r²SCAN predicts that CsYCu2OI4 (space group C2/m) has an average volume per atom of 32.4 A^3/atom.
r2SCAN+rVV10 predicts that α-Ga2O3 (space group R-3c) has an average volume per atom of 9.6 A^3/atom. As measured, Ga2O3 (C2/m) has a volume of 10.44 Å³/atom (273 K, diffraction).